DFT results

Formula & Space group & Case & experimental value & Theory & Calculated band gap [eV] \\
\hline
trigonal Pt$_2$SSe$_3$ & P3m1 & - & - & LDA & 0.00 \\
trigonal Y$_3$Sc$_2$InN$_6$ & P3m1 & +1% biaxial strain in the (0001) plane & - & HSE & 1.49 \\
rhombohedral Li$_2$HfWO$_6$ & R3 & -3% uniaxial strain along [0001] & - & r²SCAN & 3.38 \\
CuPt-ordered InAlP$_2$ & R3m & -3.6% biaxial strain in the (0001) plane, other dimensions held & Al0.5In0.5P (alloy, F-43m): smallest direct gap 2.61 eV (film, 6e+17 carriers per cm³, p-type cladding layer in laser structure, photoreflectance) & GGA-PBEsol & 0.90 \\
rock-salt caesium chloride & Fm$\bar{3}$m & +0.5% uniaxial strain along [111] & unstrained CsCl (Pm-3m): band gap 8.3 eV & HSE06@PBE & 6.28 \\
tetragonal Si$_2$CGe & P$\bar{4}$m2 & -1% uniaxial strain along [110] & - & r²SCAN & 0.00 \\
monoclinic W$_2$As$_3$ & C2/m & -0.8% uniaxial strain along [100] & unstrained W2As3 (C2/m): band gap 0 eV (metallic, no gap) & r2SCAN+rVV10 & 0.00 \\
trigonal Ga$_2$CS & P3m1 & +1% biaxial strain in the (0001) plane & - & HSE06@PBE & 1.83 \\
tetragonal SrCaZr$_2$O$_6$ & P4/mmm & - & - & HSE06@PBE & 5.19 \\
InNdSr2 & Fm-3m, #225 & - & - & GGA-PBE & 0.00 \\
HgSiO3 & C2/m & at 6 GPa & - & PBE0@PBE & 2.68 \\
wurtzite GaP & P63mc & +3.6% shear strain between [0001] and [11-20] & GaP (P63mc): band gap 2.19 eV (nanostructure, film, 10 K, photoluminescence excitation) & PBE0 & 2.77 \\